DFT results

Crystal, Space group, Case, expt., Method, Remark, Result
cubic Ag₃AsO₄, "P4̄3n, no. 218", -, volume 14.31 Å³/atom (diffraction), HISS, -, V/N 14.6 Å³ per atom
cubic MgLu₃O, "Pm3̄m, no. 221", -, -, r2SCAN meta-GGA, -, mass density 9.136 g/cm³; mean nearest-neighbor separation 2.536 Å; unit cell dimension a 4.684 Å; mean bond length between the Lu site and its 2 nearest neighbours 2.342 Å
orthorhombic B₅N₄Sb, "Imm2, no. 44", -, -, HSE06 hybrid DFT, -, electronic DOS in a window of about ±0.2 eV centered on the Fermi energy 0.117 states/eV per atom
CsNaPH, P3m1, at 1 GPa, -, SG4, -, static relative permittivity 9.9
trigonal Cu₂ZrP₂, "P3̄m1, no. 164", +3% uniaxial deformation along [0001], -, PET-OMat-S (machine-learned potential), without LO-TO splitting, highest phonon wavenumber at q = 0 (without LO–TO splitting) 319 cm^-1
BeZnIBr3, P1, -, -, TASK, doubtful, reciprocal of the direction-averaged inverse hole effective mass 2.793 m_e
orthorhombic ordered Mg₀.₅Cd₀.₅As₂, "P222₁, no. 17", superlattice with 2/2 periodicity, -, DFT (PBEsol), -, reciprocal of the direction-averaged inverse hole effective mass 0.210 m_e; GH 17.64 GPa; E_Hill 46.56 GPa; Poisson's ratio from the Hill-averaged bulk and shear moduli 0.320; longitudinal sound velocity vl (polycrystalline) 3.650 km/s; S-wave velocity of the polycrystalline material 1.879 km/s
HgPb3Se3Te, R3m, at 4 GPa, -, GFN1-xTB (tight binding), -, V/N 23.6 Å³ per atom
monoclinic ordered As₂Se₁.₅Te₁.₅, "Cm, no. 8", -, -, r2SCAN+D3(BJ), -, formation energy from the elements -0.06 eV per atom
tetragonal ordered ZrTe₀.₂₅Se₀.₇₅, "I4mm, no. 107", -, -, r2SCAN meta-GGA, -, formation energy from the elements -1.29 eV per atom
monoclinic InGaAsSb, "P2₁/m, no. 11", -, -, DFT (PBEsol), -, formation energy from the elements 0.02 eV per atom
orthorhombic SrLuCo₄Ge₄, "Cmmm, no. 65", -, -, HSE06 hybrid DFT, -, incompressibility 121 GPa
rhombohedral CsRbK₂ZnSb₂, "R3m, no. 160", -, -, PET-OMat-S (machine-learned potential), -, incompressibility 10 GPa
rhombohedral B₅Bi₂As₂Sb, "R3m, no. 160", -, -, DFT (PBEsol), without LO-TO splitting, highest phonon wavenumber at q = 0 (without LO–TO splitting) 666 cm^-1
tetragonal Mn₄Fe₃Ni, "P4/mmm, no. 123", -, -, DFT (PBEsol), -, formation energy from the elements 0.10 eV per atom
monoclinic Al₂STeSe, "Cc, no. 9", -, -, r2SCAN meta-GGA, -, mass density 3.604 g/cm³; mean nearest-neighbor separation 2.332 Å; unit cell dimension a 7.036 Å; unit-cell parameter b 11.70 Å; unit cell dimension c 7.014 Å; lattice angle β of the conventional cell 110.9 degrees
tetragonal Ti₃WRu₂, "P4/mmm, no. 123", -, -, DFT (PBEsol), -, electron-phonon resistivity at 300 K 9.9 μΩ cm
TiNbB4, Pmmm, 1 + 1 superlattice, -, optPBE-vdW, -, electronic DOS in a window of about ±0.4 eV centered on the Fermi energy 0.268 states/eV per atom; free-carrier plasma energy averaged over all directions 6.431 eV; directionally averaged resistivity–mean free path product 8.896 10⁻¹⁶ Ω m²
antiperovskite Ca₃SnO, "Pm3̄m, no. 221", biaxially strained by +1.5% in the (110) plane, unstrained Ca3SnO (Pm-3m): volume 22.59 Å³/atom (diffraction), HSE06 hybrid DFT, -, V/N 23.1 Å³ per atom
orthorhombic MoNbNi, "Ima2, no. 46", -, -, DFT (PBEsol), -, lowest q = 0 optical phonon frequency ν_opt (minus sign if imaginary) 102.8 cm^-1; e-ph coupling constant 0.652; electron mean free path at 300 K 2.193 nm
PbCd3Se3Te, Pmm2, -, -, r2SCAN meta-GGA, -, lowest q = 0 optical phonon frequency ν_opt (minus sign if imaginary) 22.01 cm^-1; ⟨ε∞⟩ 6.802; mean long-wavelength refractive index 2.608
CsVP2, Fd-3m, -, -, r2SCAN meta-GGA, -, calculated energy gap 0.00 eV
tetragonal ordered Mg₀.₈Zn₀.₂O, "I4/m, no. 87", -, -, DFT (PBEsol), -, V/N 9.4 Å³ per atom
rhombohedral Sn₂CGe, "R3m, no. 160", -, -, PET-OMAD-S (machine-learned potential), -, formation energy from the elements 0.61 eV per atom